First-principles data

DFT (PBEsol) run on CdCu (Pm-3m, cubic), +1% (001) biaxial strain (remark: doubtful) finished: energy relative to the unstrained structure = 1.190 meV/atom
GW (G0W0 from PBE) run on lanthanum silver oxysulfide (P3m1, trigonal), [1-100], [0001] shear strain component = +6.75% finished: calculated bandgap = 0.91 eV
DFT (PBEsol) run on Zr3HfCN3 (Amm2, orthorhombic), -2.4% strain applied along the [001] axis finished: cell parameter a = 3.241 Å, length of lattice vector b = 6.495 Å, unit-cell parameter c = 8.917 Å, density = 8.956 g cm⁻³, nearest-neighbor distance averaged over all atoms = 2.222 Å, shortest N nearest-neighbour distance = 2.208 Å
DFT (PBE) run on GeC7 (P-43m, cubic) finished: volume per atom = 7.2 A^3/atom
DFT (PBE) run on Ge (P43212) finished: polycrystalline longitudinal sound velocity = 4.383 km/s, S-wave velocity of the polycrystalline material = 2.736 km/s, Debye temperature from elastic wave velocities = 322.5 K; vs measured: Ge (Fd-3m): longitudinal speed of sound = 5400 m/s (low frequency), transverse speed of sound = 3.1 km/s (293 K); Ge (diamond, Fd-3m): Debye temperature = 370 K (0 K)
MACE-MPA-0+D3(BJ) (machine-learned potential) run on In8GeSiO16 (P-1) finished: lowest zone-centre optic mode frequency (negative when imaginary) = -158.1 1/cm
LAK run on NaLaHfZrO6 (F-43m) (remark: doubtful) finished: electron effective mass = 2.91 m₀
PBE+D3(BJ) run on Bi3SbTe6 (Cm, monoclinic), -1% (100) biaxial strain finished: first-shell Bi bond distance (max.) = 3.235 Å, perpendicular strain ε_⊥ along the (100) normal = 1.078 %
DFT-LDA run on TaMoS2Se2 (P-6m2, hexagonal), at the lattice parameters of MoReS2Se2 finished: total density of states (TDOS) at E_F = 0.459 states/eV per atom
DFT-LDA run on bismuth manganite (R3c, rhombohedral) (remark: doubtful: it includes the strain energy of another functional's geometry) finished: E_f = -1.61 eV atom⁻¹
PET-OMat-S (machine-learned potential) run on Ni8CoPt3 (Pmmm, orthorhombic) (remark: without LO-TO splitting) finished: maximum zone-center phonon frequency (no LO-TO splitting) = 250 1/cm
PET-MAD-S 1.6 (machine-learned potential) run on AlBN2 (R3m, rhombohedral), +0.5% (0001) biaxial strain finished: lowest zone-centre optic mode frequency (negative when imaginary) = 319.9 1/cm
DFT-LDA run on rhombohedral antimony triselenide (R-3m, rhombohedral) finished: bulk modulus B_0 = 53 GPa; vs measured: Sb2Se3 (Pnma): bulk modulus = 30 GPa (powder, pressure-volume equation of state)
DFT-LDA run on ordered Sc0.25Ga0.75N (Pm, monoclinic) (remark: doubtful: it includes the strain energy of another functional's geometry) finished: E_f = -0.97 eV atom⁻¹
AM05 run on Zr2BiLiO6 (R3, rhombohedral) finished: calculated lowest direct bandgap = 3.186 eV
r2SCAN meta-GGA run on K2SeBr6 (Fm-3m), +0.5% uniaxial strain along [110] finished: density = 3.654 g cm⁻³, nearest-neighbor distance averaged over all atoms = 2.829 Å, shortest K nearest-neighbour distance = 3.707 Å, first-shell K bond distance (max.) = 3.728 Å, average lateral strain = -0.145 %
PET-OMat-S (machine-learned potential) run on MnNi2Ge2 (Cmcm), +1.8% shear strain between [010] and [100] finished: energy relative to the unstrained structure = 0.642 meV/atom, shear component of the stress tensor = 0.809 GPa
PET-OMat-S (machine-learned potential) run on La2Ge (P6_3/mmc, hexagonal) finished: lowest zone-centre optic mode frequency (negative when imaginary) = 55.18 1/cm
DFT (PBEsol) run on GeSi3O8 (C2), -2% biaxial strain in the (001) plane finished: hole conductivity effective mass (directional harmonic mean) = 2.386 m₀, energy relative to the unstrained structure = 2.329 meV/atom, average in-plane stress (σ_xx + σ_yy)/2 (tensile > 0) = -1.095 GPa
DFT (PBE) run on niobium mononitride (Fm-3m, cubic) (remark: doubtful) finished: average electron speed at the Fermi level = 8.230 10⁵ m/s
DFT (PBE) run on Cr9Ti3Si4 (Pm, monoclinic) finished: net magnetic moment μ = 0.00 μB/atom
PET-OMat-S (machine-learned potential) run on hcp Pb (P63/mmc) finished: volume per atom = 32.4 A^3/atom; vs measured: volume = 29.31 Å³/atom (diffraction)
MACE-MPA-0 (machine-learned potential) run on NiHfSi4 (R-3m, rhombohedral) finished: volume per atom = 15.5 A^3/atom
GFN1-xTB (tight binding) run on GeSi9 (Imm2), +4.5% shear strain between [100] and [001] finished: calculated lowest direct bandgap = 0.623 eV
PBEsol+U run on TiHfNi2O6 (R3, rhombohedral), +1.6% (0001) biaxial strain finished: highest spin moment of any atom = 1.800 μB
DFT (PBE) run on HgZnSeTe (P3m1, trigonal) (remark: doubtful) finished: second-order elastic constant C44 = 14.27 GPa, ν_H = 0.342, polycrystalline longitudinal sound velocity = 3.034 km/s, S-wave velocity of the polycrystalline material = 1.488 km/s, Debye temperature from elastic wave velocities = 160.0 K
PET-OMat-S (machine-learned potential) run on W2CuTi (R3m, rhombohedral) (remark: without LO-TO splitting) finished: maximum zone-center phonon frequency (no LO-TO splitting) = 253 1/cm
DFT (PBEsol) run on WNbTa2S8 (P-1, triclinic) finished: density = 6.427 g cm⁻³, nearest-neighbor distance averaged over all atoms = 2.391 Å, cell parameter a = 5.957 Å, length of lattice vector b = 6.523 Å, unit-cell parameter c = 6.786 Å, ⟨d_NN⟩ (S site, 3-fold coordination) = 2.416 Å
DFT (PBEsol) run on Ni3FeB2 (Fmm2, orthorhombic), ε = +3% along [010], all other strain components zero (remark: not the ground state) finished: nearest-neighbor distance averaged over all atoms = 2.124 Å, shortest B nearest-neighbour distance = 2.084 Å, first-shell B bond distance (max.) = 2.172 Å
PET-OMat-S (machine-learned potential) run on Zn3TlPAs2 (P-6m2), +1% biaxial strain in the (0001) plane finished: energy relative to the unstrained structure = 1.099 meV/atom, average in-plane stress (σ_xx + σ_yy)/2 (tensile > 0) = 0.757 GPa
PBE+D3(BJ) run on Sb2SSeI2 (Pmn2_1, orthorhombic), ε = +2.4% along [010], all other strain components zero finished: energy relative to the unstrained structure = 1.615 meV/atom, uniaxial stress (tension positive) = 0.727 GPa
r2SCAN meta-GGA run on SnHfSi2O8 (I-4m2, tetragonal) finished: calculated lowest direct bandgap = 3.302 eV